First-principles data

Within LAK, CdCoO3 [Pm-3m] (remark: doubtful) is found to have a net magnetic moment μ of 0.56 μ_B/atom.
Mn$_4$Se$_3$Te [Pmm2, no. 25] (-3.6% strain applied along the [100] axis) was studied in LDA, where its net magnetic moment μ equals 0.00 μ_B/atom.
CoAl [Pm-3m] (on the lattice of IrAl) was studied in PBE, where its net magnetic moment μ equals 0.00 μ_B/atom.
NaLiV$_4$O$_8$ [F$\bar{4}$3m, no. 216] was studied in PBE, where its net magnetic moment μ equals 0.42 μ_B/atom.
Within LDA, VW2PtS8 [P3m1] (at 1 GPa) is found to have a net magnetic moment μ of 0.00 μ_B/atom.
Within PBE, rutile molybdenum(IV) oxide is found to have a net magnetic moment μ of 0.65 μ_B/atom.
MnPO$_2$S$_2$ [Pm, no. 6] (at 8 gigapascals) was studied in PBEsol, where its net magnetic moment μ equals 0.32 μ_B/atom.
SrCo$_7$O$_9$ [P4/mmm, no. 123] was studied in r2SCAN, where its net magnetic moment μ equals 0.98 μ_B/atom.
Within PBE, Fe6AgP4 [P-6m2] is found to have a net magnetic moment μ of 0.00 μ_B/atom.
KNiHf$_2$F$_{11}$ [C2/m, no. 12] was studied in PBE+U, where its net magnetic moment μ equals 0.13 μ_B/atom.
Within WC, MoFe$_2$Al [Fm$\bar{3}$m, no. 225] (remark: not the ground state) is found to have a net magnetic moment μ of 0.19 μ_B/atom.
WNb2Mo3Co7 [R3m] (+1.5% biaxial strain in the (11-20) plane) was studied in PBEsol, where its net magnetic moment μ equals 0.14 μ_B/atom.
perovskite potassium trifluoronickelate (+2.4% strain applied along the [110] axis) was studied in mBJ, where its net magnetic moment μ equals 0.00 μ_B/atom.
pyrophanite (MnTiO3) [R-3] (-4.5% biaxial strain in the (0001) plane) was studied in revTPSS, where its net magnetic moment μ equals 0.00 μ_B/atom.
CsNb$_2$VO$_8$ [P$\bar{3}$, no. 147] was studied in r2SCAN, where its net magnetic moment μ equals 0.00 μ_B/atom.
Within PBE, BaMnSb$_2$ [I4/mmm, no. 139] ((001) in-plane biaxial strain of +0.5%) is found to have a net magnetic moment μ of 0.00 μ_B/atom.
Within LDA, CrMn$_2$GaN [P4/mmm, no. 123] ((001) in-plane biaxial strain of -3%) is found to have a net magnetic moment μ of 0.35 μ_B/atom.
In experiments on Fe0.25Pt0.75 (alloy, Fm-3m), the saturation moment per atom is 0.94 μB (4.2 K, magnetization). Within r2SCAN, L12 Pt$_3$Fe (remark: not the ground state) is found to have a net magnetic moment μ of 1.18 μ_B/atom.
Within RPBE, MnFe$_2$CoNi$_8$ [C2/m, no. 12] (+1% strain applied along the [100] axis) is found to have a net magnetic moment μ of 1.30 μ_B/atom.
Within LDA, ZrCoNiSi$_2$ [I$\bar{4}$m2, no. 119] is found to have a net magnetic moment μ of 0.00 μ_B/atom.
Within r2SCAN+rVV10, MnS (manganous sulfide) [I$\bar{4}$m2, no. 119] ((001) in-plane biaxial strain of -2.25%) is found to have a net magnetic moment μ of 0.00 μ_B/atom.
TiSi$_2$ (titanium disilicide) [Fm$\bar{3}$m, no. 225] was studied in AM05, where its net magnetic moment μ equals 0.06 μ_B/atom.
A 2D slab of CoBr$_2$ (cobaltous bromide) (fixed CoCl$_2$ cell) was studied in HSE06, where its net magnetic moment μ equals 1.00 μ_B/atom.
Within PBEsol, Re$_3$Fe$_3$Pt$_2$ [Amm2, no. 38] is found to have a net magnetic moment μ of 0.42 μ_B/atom.
NiBrI [R3m, no. 160] ((0001) in-plane biaxial strain of +3%) was studied in LDA, where its net magnetic moment μ equals 0.00 μ_B/atom.
Mn$_2$CoNiSb$_2$ [R3m, no. 160] ((11$\bar{2}$0) in-plane biaxial strain of +0.8%) was studied in PBE, where its net magnetic moment μ equals 1.17 μ_B/atom.
Within PBE, SrCaFeNbO6 [F-43m] (at 5 GPa) (remark: doubtful) is found to have a net magnetic moment μ of 0.10 μ_B/atom.
Within r2SCAN, PdFeTe$_2$Se$_2$ [P2/m, no. 10] is found to have a net magnetic moment μ of 0.20 μ_B/atom.
In experiments on Fe (Im-3m), the saturation moment per atom is 2.21 μB (total moment, spin plus orbital). bcc elemental iron [Im$\bar{3}$m, no. 229] was studied in WC, where its net magnetic moment μ equals 2.06 μ_B/atom.
Measurements on unstrained CrBr3 (layered rhombohedral, R-3) find a saturation moment per atom of 0.75 μB (magnetization). Within PBE0, rhombohedral chromic bromide ((0001) in-plane biaxial strain of -1.5%) is found to have a net magnetic moment μ of 0.75 μ_B/atom.
Within PBE+U, Bi$_2$RuFeO$_6$ [R3, no. 146] is found to have a net magnetic moment μ of 0.60 μ_B/atom.
Within r2SCAN, RbCoP$_3$O$_9$ [P$\bar{6}$c2, no. 188] is found to have a net magnetic moment μ of 0.00 μ_B/atom.